First-principles data

## InCo2Ti [Fm-3m]
PBEsol results
net magnetization: 0.26 Bohr magnetons per atom

## Al6MoWCo4 [I4/mmm]
LDA results
net magnetization: 0.00 Bohr magnetons per atom

## Ag2CuRu [I-4m2]
MS-PBEl results
net magnetization: 0.45 Bohr magnetons per atom

## MnCoPtNi [Pmmm], -1.5% biaxial strain in the (001) plane
PBEsol results
net magnetization: 1.06 Bohr magnetons per atom

## OsMn5 [Cmmm]
PBEsol+SOC results
remark: doubtful: the run may have ended in a false, metastable or unconverged electronic or spin state
net magnetization: 0.00 Bohr magnetons per atom

## L10 PtNi
optB86b-vdW results
net magnetization: 0.52 Bohr magnetons per atom
experiment: Ni0.5Pt0.5 (alloy, Fm-3m): saturation moment per atom 0.22 μB (average moment per atom)

## Al3Cr [I4/mmm]
r2SCAN results
net magnetization: 0.00 Bohr magnetons per atom

## FeCuSb [P4/nmm]
HISS results
net magnetization: 0.93 Bohr magnetons per atom
experiment: saturation moment per atom 0.5667 μB (polycrystal, 2 K, SQUID magnetometry)

## Zr2Ti2CoIrSi4 [C222]
PBEsol results
net magnetization: 0.10 Bohr magnetons per atom

## Ga2Ti4VTa [I4/mmm]
r2SCAN results
net magnetization: 0.30 Bohr magnetons per atom

## Zr2V [P6/mmm]
r2SCAN+SOC results
net magnetization: 0.44 Bohr magnetons per atom

## VWSe2Te2 [P3m1]
LDA results
net magnetization: 0.10 Bohr magnetons per atom